First-principles data

r²SCAN run on (103) tetragonal VCu₂ surface (space group #139) finished: γ_surf = 1.9 J/m^2
r²SCAN run on (022̄1) rhombohedral Li₃Ga₇ surface (space group #166) finished: γ_surf = 0.5 J/m^2
r²SCAN run on rhombohedral Na₂UTiO₆ (space group #146) finished: ρ_calc = 5.31 g/cm^3, formation energy ΔEcp relative to the most competing phases = 27 meV per atom, cohesion energy = 5.89 eV per atom
r²SCAN run on LaCu4AsP2 (space group P4/nmm) finished: mean atomic volume = 16 Å3/atom
r2SCAN+rVV10 run on monoclinic Sn₂SbTe₄ (space group #12) finished: shear modulus = 13 GPa, elastic modulus (E) = 36 GPa
r²SCAN run on (101̄1) trigonal MgAs₂O₆ surface (space group #162) finished: γ_surf = 1.1 J/m^2
r²SCAN run on (101̄) monoclinic Ba₄CaSn₁₁O₁₆ surface (space group #6) finished: γ_surf = 0.4 J/m^2
r2SCAN+U run on triclinic Ba₁₆Co₁₅CrO₄₈ (space group #2) finished: mean atomic volume = 13 Å3/atom
r2SCAN+rVV10 run on Cs4CaI6 (space group R-3c), (12-32) surface finished: γ_surf = 0.2 J/m^2
r2SCAN+rVV10 run on monoclinic CdSnBr₄ (space group #12) finished: shear modulus = 8 GPa, elastic modulus (E) = 22 GPa
r²SCAN run on hexagonal V₃AsTe₃ (space group #176) finished: K0 = 43 GPa
r²SCAN run on orthorhombic Zr₃N (space group #71), spin polarisation off finished: ρ_calc = 6.49 g/cm^3, cohesion energy = 6.46 eV per atom, electronic DOS g(EF) = 0.628 per eV per atom
r²SCAN run on Cd2SnGeP4 (space group I-4), (103) surface finished: γ_surf = 0.8 J/m^2
r2SCAN+rVV10 run on (010) wurtz-kesterite Li₂ZnSnSe₄ surface finished: ionization potential (IP) = 6.2 eV
r2SCAN+rVV10 run on monoclinic CsHgBr₃ (space group #15) finished: mean atomic volume = 36 Å3/atom [measured: CsHgBr3 (P32): volume 37.04 Å³/atom (296 K, diffraction)]
a learned potential, on a structure that the potential relaxed and DFT didn't run on tetragonal Ta₆Mo₅Pt (space group #123) finished: mean atomic volume of the structure optimised with a machine-learned potential and not with DFT = 16.56 Å3/atom, E_f (MLIP energy and geometry, not DFT-relaxed) = -0.253 eV per atom, MLIP energy above competing phases (MLIP-relaxed structure, no DFT relaxation) = 41 meV per atom
r²SCAN run on cubic Mn₃Co₈Si₅ (space group #221) finished: max. atomic moment = 3.19 Bohr magnetons, Js = 1.15 T, modulus of the electron spin polarization P(EF) = 100 %, FM stabilisation energy against the most favourable competing order = 90 meV per magnetic atom
r²SCAN run on (131) monoclinic Sc₅NbN₆ surface (space group #12) finished: γ_surf = 1.4 J/m^2
HSE run on LaOBr (space group P4/nmm) finished: heat of formation = -3.2 eV per atom
RPBE run on (110) tetragonal Zr₂BN surface (space group #123), slab: large finished: H adsorption energy (RPBE) = -0.54 eV
r²SCAN run on tetragonal ordered Ge₀.₇₅Si₀.₂₅ (space group #115) finished: calculated minimum direct band gap = 0.87 eV
HSE run on AlTaO4 (space group P2/c) finished: mean atomic volume = 10 Å3/atom [measured: AlTaO4 (C2/m): volume 11.73 Å³/atom (diffraction)]
r²SCAN run on orthorhombic CaW₁₅Rh₄₈ (space group #42) finished: heat of formation = -0.3 eV per atom
r²SCAN run on monoclinic AuSb₂ (space group #15) finished: total magnetic moment per atom = 0.0 Bohr magnetons per atom